Computed values

Task: estimate the PET-MAD-S 1.6 (machine-learned potential) result for Ga$_{10}$SbP$_{7}$As$_{2}$ (Pm, #6).
Answer: atomic volume 21.5 A^3/atom

Q: What does PBE+D3(BJ) give for 1T-SnSe2 (P-3m1)?
A: The atomic volume is 25.5 A^3/atom.
In the lab, it shows a volume of 25.74 Å³/atom (diffraction).

Task: estimate the PET-OMAD-S (machine-learned potential) result for Zr3CP (R3c).
Answer: atomic volume 17.4 A^3/atom

Task: estimate the rev-vdW-DF2 result for In3GaSe3S (Cm).
Answer: atomic volume 27.8 A^3/atom

Task: estimate the PET-OMAD-S (machine-learned potential) result for InGaAsBi (R3m, #160).
Answer: atomic volume 29.9 A^3/atom

Q: What does DFT-LDA give for K$_{4}$AgAuBi$_{2}$ (C2/m, #12)?
A: The atomic volume is 32.4 A^3/atom.

Task: estimate the DFT (r2SCAN) result for Ag6SbAsO8 (P23).
Answer: atomic volume 15.0 A^3/atom

Task: estimate the MACE-MPA-0 (machine-learned potential) result for TiSnSe$_{4}$O$_{12}$ (P-1, #2).
Answer: atomic volume 15.6 A^3/atom

Q: What does SevenNet-0+D3(BJ) (machine-learned potential) give for AlH3 (Pnnm)?
A: The atomic volume is 9.3 A^3/atom.
Measurements on AlH3 (Pnnm) find a volume of 9.52 Å³/atom (293 K, diffraction).

Task: estimate the DFT (PBEsol) result for SnSi$_{3}$O$_{8}$ (C2/m, #12).
Answer: atomic volume 8.9 A^3/atom

Q: What does DFT (PBEsol) give for KTlCl$_{2}$ (P4/mmm, #123)?
A: The atomic volume is 30.7 A^3/atom.

Task: estimate the PET-MAD-S 1.6 (machine-learned potential) result for Ga$_{2}$BP$_{3}$ (Cc, #9).
Answer: atomic volume 16.9 A^3/atom

Task: estimate the DFT (PBE) result for lithium-intercalated graphite (LiC$_{6}$).
Answer: atomic volume 8.6 A^3/atom

Q: What does rev-vdW-DF2 give for MnPSe$_{3}$ (R-3, #148) (remark: not the ground state)?
A: The atomic volume is 22.6 A^3/atom.

Q: What does DFT (PBE) give for GdPd$_{2}$P$_{2}$ (I4/mmm, #139)?
A: The atomic volume is 16.9 A^3/atom.

Task: estimate the SevenNet-0 (machine-learned potential) result for BaFe$_{2}$OS$_{2}$ (Pmmn, #59).
Answer: atomic volume 22.7 A^3/atom

Q: What does EAM (force field) give for Cu$_{2}$Al$_{3}$ (P-3m1, #164)?
A: The atomic volume is 16.0 A^3/atom.

Task: estimate the DFT (PBEsol) result for TiMnB (Fmmm, #69).
Answer: atomic volume 10.0 A^3/atom

Task: estimate the PW91 result for α-GaF$_{3}$.
Answer: atomic volume 12.5 A^3/atom
Experiment gives it a volume of 11.77 Å³/atom (293 K, diffraction).

Q: What does DFT (PBE) give for LiCuPb (P6$_{3}$/mmc, #194)?
A: The atomic volume is 18.8 A^3/atom.

Q: What does DFT (r2SCAN) give for Sc5InN6 (C2/m)?
A: The atomic volume is 11.7 A^3/atom.

Q: What does DFT (PBEsol) give for zinc-blende CdSe (F-43m)?
A: The atomic volume is 28.2 A^3/atom.
As measured, CdSe (P63mc) has a volume of 28.05 Å³/atom (diffraction).

Task: estimate the PET-OMAD-S (machine-learned potential) result for Hf2ZrTiNb2N6 (C2).
Answer: atomic volume 10.8 A^3/atom

Q: What does SevenNet-0 (machine-learned potential) give for MgGeO$_{3}$ (Cm, #8)?
A: The atomic volume is 11.3 A^3/atom.
In experiments on MgGeO3 (C2/c), the volume is 10.88 Å³/atom (293 K, diffraction).

Task: estimate the DFT (PBE) result for InGaN$_{2}$ (Pmn2$_{1}$, #31).
Answer: atomic volume 14.0 A^3/atom

Q: What does DFT (r2SCAN) give for Ge$_{3}$Sb$_{2}$SeS$_{2}$Te$_{3}$ (Cm, #8)?
A: The atomic volume is 28.7 A^3/atom.

Task: estimate the PET-MAD-S 1.6 (machine-learned potential) result for Ta4WC5 (Immm).
Answer: atomic volume 10.9 A^3/atom

Task: estimate the PET-OMat-S (machine-learned potential) result for W2TaMo (Ama2).
Answer: atomic volume 16.9 A^3/atom

Q: What does DFT (r2SCAN) give for Si$_{2}$GeO$_{6}$ (C222, #21)?
A: The atomic volume is 14.5 A^3/atom.

Q: What does DFT (PBEsol) give for AlInN2 (R3m)?
A: The atomic volume is 12.9 A^3/atom.

Q: What does SevenNet-0 (machine-learned potential) give for Sc$_{2}$AlGaO$_{6}$ (Cm, #8)?
A: The atomic volume is 11.9 A^3/atom.

Task: estimate the MACE-MPA-0 (machine-learned potential) result for PbSb$_{2}$O$_{6}$ (P-31m, #162).
Answer: atomic volume 15.3 A^3/atom
Experiment gives it a volume of 14.49 Å³/atom (diffraction).